First-principles data

## spinel nickel cobalt sulphide, -0.8% uniaxial strain along [110]
PET-OMat-S (machine-learned potential) results
volume: 14.5 Å³ per atom

## ZrSiO₄ (zirconium orthosilicate) [#4]
MACE-MPA-0 (machine-learned potential) results
volume: 17.9 Å³ per atom
measured: ZrSiO4 (I41/amd): volume 10.93 Å³/atom (diffraction)

## K2ClBr [R-3m], +0.5% biaxial strain in the (0001) plane
MACE-MPA-0 (machine-learned potential) results
volume: 35.3 Å³ per atom

## Al₂O₃ (aluminium oxide) [#33], +2% biaxial strain in the (001) plane
r2SCAN+D3(BJ)-ATM results
volume: 9.2 Å³ per atom
measured: unstrained Al2O3 (Pna21): volume 9.03 Å³/atom (diffraction)